DFT results

WC predicts that NbFe$_5$ in F$\bar{4}$3m (at 6 gigapascals) has a net moment of 1.53 μB per atom. BLYP gives TiCo$_7$ in Fm$\bar{3}$m (in the unit cell of TiRh$_7$) (remark: doubtful) a net moment of 1.28 μB per atom. BLYP gives W$_2$CrSi$_2$C$_5$ in P3m1 (in the unit cell of W$_2$HfSi$_2$C$_5$) a net moment of 0.00 μB per atom. r2SCAN+SOC predicts that Mn$_8$N in Fm$\bar{3}$m has a net moment of 3.21 μB per atom. PBEsol predicts that L12 VPd$_3$ (uniaxial [111] strain of +0.75%) (remark: not the ground state; doubtful) has a net moment of 0.30 μB per atom. SOGGA gives EuMn2Sb2 in P-3m1 (remark: not the ground state) a net moment of 2.51 μB per atom. AM05 gives MgNiO$_2$ in Pmmm (uniaxial [001] strain of -3%) a net moment of 0.00 μB per atom. PBEsol predicts that NiRe2O8 in P-3m1 (+3% biaxial strain in the (0001) plane) has a net moment of 0.18 μB per atom. r2SCAN+rVV10 predicts that ZrFe$_4$Au in F$\bar{4}$3m ((001)-plane biaxial strain: -1%) has a net moment of 1.53 μB per atom. LDA gives CoPt2Fe2 in I4mm a net moment of 1.59 μB per atom. LDA gives Fe$_3$Ga in Immm (uniaxial [010] strain of -1%) a net moment of 1.21 μB per atom. MS-B86bl predicts that TiV$_2$MoO$_6$ in R3 ((11$\bar{2}$0)-plane biaxial strain: -1.2%) (remark: doubtful) has a net moment of 0.20 μB per atom. SCAN+rVV10 gives CuSeO$_3$ in P$\bar{1}$ (at 8 gigapascals) (remark: not the ground state) a net moment of 0.20 μB per atom. In the lab, CuSeO3 (Pnma) at ambient pressure shows a saturation moment per atom of 0.14 μB (powder, magnetometry). PBEsol gives Co$_2$AlSi in P4/mmm a net moment of 0.28 μB per atom. HSE06 predicts that FeIr$_2$Rh in I$\bar{4}$m2 has a net moment of 1.00 μB per atom. optB88-vdW+SOC predicts that VFeCoIn in F-43m (remark: not the ground state) has a net moment of 0.26 μB per atom.